Compound & Space group & Theory & Result & measured \\
\hline
delafossite AuAlO$_{2}$ & R$\bar{3}$m & MACE-MPA-0 (machine-learned potential) & elastic stiffness coefficient c$_{44}$ 43.42 GPa; maximum phonon frequency at Γ (simulation cell) 601.1 cm^-1; Voigt-Reuss-Hill Poisson ratio ν$_{VRH}$ 0.310; longitudinal wave speed c$_{L}$ in a polycrystal 5.329 km s⁻¹; polycrystalline transverse sound velocity 2.799 km s⁻¹; Debye characteristic temperature from elastic data 412.5 K & - \\
fcc Ir & - & GGA-PBE & elastic stiffness coefficient c$_{44}$ 256.4 GPa; Voigt-Reuss-Hill Poisson ratio ν$_{VRH}$ 0.238; longitudinal wave speed c$_{L}$ in a polycrystal 5.407 km s⁻¹; polycrystalline transverse sound velocity 3.170 km s⁻¹; Debye characteristic temperature from elastic data 429.1 K & C44 = 262 GPa (fcc), Poisson's ratio = 0.26 (fcc, 293 K), longitudinal speed of sound = 5380 m/s (fcc, 293 K), transverse speed of sound = 3042 m/s, or 3.042 km/s (polycrystal, 293 K), Debye temperature = 425 K (fcc, 0 K) \\
rhombohedral Rb$_{4}$ZnPAs & R3m & MACE-MPA-0 (machine-learned potential) & elastic stiffness coefficient c$_{44}$ 2.97 GPa; Voigt-Reuss-Hill Poisson ratio ν$_{VRH}$ 0.331; longitudinal wave speed c$_{L}$ in a polycrystal 2.668 km s⁻¹; polycrystalline transverse sound velocity 1.341 km s⁻¹; Debye characteristic temperature from elastic data 130.4 K & - \\
hexagonal Ca$_{2}$Y$_{2}$CSb$_{2}$ & P$\bar{6}$m2 & PET-MAD-S 1.6 (machine-learned potential) & elastic stiffness coefficient c$_{44}$ 33.87 GPa & - \\
B2 NiAl & Pm$\bar{3}$m & rSCAN & elastic stiffness coefficient c$_{44}$ 130.8 GPa; Voigt-Reuss-Hill Poisson ratio ν$_{VRH}$ 0.305; longitudinal wave speed c$_{L}$ in a polycrystal 6.821 km s⁻¹; polycrystalline transverse sound velocity 3.614 km s⁻¹; Debye characteristic temperature from elastic data 529.1 K & C44 = 116.8 GPa (single crystal), Poisson's ratio = 0.313 (polycrystal, 295 K) \\
tetragonal Sr$_{2}$CaTi$_{2}$O$_{7}$ & I4mm & rigid-ion Morse (force field) & elastic stiffness coefficient c$_{44}$ 65.20 GPa; Voigt-Reuss-Hill Poisson ratio ν$_{VRH}$ 0.288; longitudinal wave speed c$_{L}$ in a polycrystal 7.157 km s⁻¹; polycrystalline transverse sound velocity 3.903 km s⁻¹; Debye characteristic temperature from elastic data 555.0 K & - \\
rhombohedral AlB$_{4}$P$_{5}$ & R3m & PET-MAD-S 1.6 (machine-learned potential) & elastic stiffness coefficient c$_{44}$ 92.61 GPa & - \\
trigonal HfW$_{3}$Mo$_{2}$N$_{6}$ & P$\bar{3}$m1 & MACE-MPA-0 (machine-learned potential) & elastic stiffness coefficient c$_{44}$ 183.3 GPa & - \\
tetragonal ordered InP$_{0.5}$As$_{0.5}$ & P$\bar{4}$m2 & SevenNet-l3i5 (machine-learned potential) & elastic stiffness coefficient c$_{44}$ 31.73 GPa; Voigt-Reuss-Hill Poisson ratio ν$_{VRH}$ 0.278; Vickers hardness (empirical model) 4.017 GPa; longitudinal wave speed c$_{L}$ in a polycrystal 4.175 km s⁻¹; polycrystalline transverse sound velocity 2.314 km s⁻¹; Debye characteristic temperature from elastic data 252.6 K & - \\
tetragonal W$_{6}$PtAl & P$\bar{4}$m2 & PET-OMat-S (machine-learned potential) & elastic stiffness coefficient c$_{44}$ 72.85 GPa & - \\
trigonal ZrSiC$_{2}$ & P3m1 & PET-MAD-S 1.6 (machine-learned potential) & elastic stiffness coefficient c$_{44}$ 52.56 GPa; Voigt-Reuss-Hill Poisson ratio ν$_{VRH}$ 0.286; longitudinal wave speed c$_{L}$ in a polycrystal 7.855 km s⁻¹; polycrystalline transverse sound velocity 4.301 km s⁻¹; Debye characteristic temperature from elastic data 601.5 K & - \\
CsCl-type RuV & - & DFT-LDA & elastic stiffness coefficient c$_{44}$ 109.4 GPa; Voigt-Reuss-Hill Poisson ratio ν$_{VRH}$ 0.367; longitudinal wave speed c$_{L}$ in a polycrystal 6.378 km s⁻¹; polycrystalline transverse sound velocity 2.922 km s⁻¹; Debye characteristic temperature from elastic data 418.8 K & - \\